Computed values

At the DFT-LDA level, tetragonal AgCo2La (P4/mmm) shows a net magnetic moment μ of 0.29 Bohr magnetons per atom. According to r2SCAN+D3(BJ)-ATM, tetragonal Ag4RuTi3 (P4/mmm) has a net magnetic moment μ of 0.09 Bohr magnetons per atom. According to BLYP, cubic Co7Ti (Fm-3m) (in the TiRh7 lattice) (remark: doubtful) has a net magnetic moment μ of 1.28 Bohr magnetons per atom. According to SCAN, Fe3PdP (Pm-3m) has a net magnetic moment μ of 1.70 Bohr magnetons per atom. At the SCAN level, tetragonal CoGaMn2 (P4mm) (in the Mn2CoAl lattice) shows a net magnetic moment μ of 1.95 Bohr magnetons per atom. In the lab, unstrained CoGaMn2 (F-43m) shows a saturation moment per atom of 0.5125 μB (polycrystal, 5 K, SQUID VSM magnetisation). At the HSE06 hybrid DFT level, orthorhombic CoGe2Ir (Pmc2_1) (in the RuIrGe2 lattice) shows a net magnetic moment μ of 0.25 Bohr magnetons per atom. According to HSE06 hybrid DFT, tetragonal Co5Ti4W (P4/mmm) (remark: doubtful) has a net magnetic moment μ of 0.56 Bohr magnetons per atom. According to vdW-DF2, monoclinic ordered VSe1.25S0.75 (Cm) has a net magnetic moment μ of 0.34 Bohr magnetons per atom.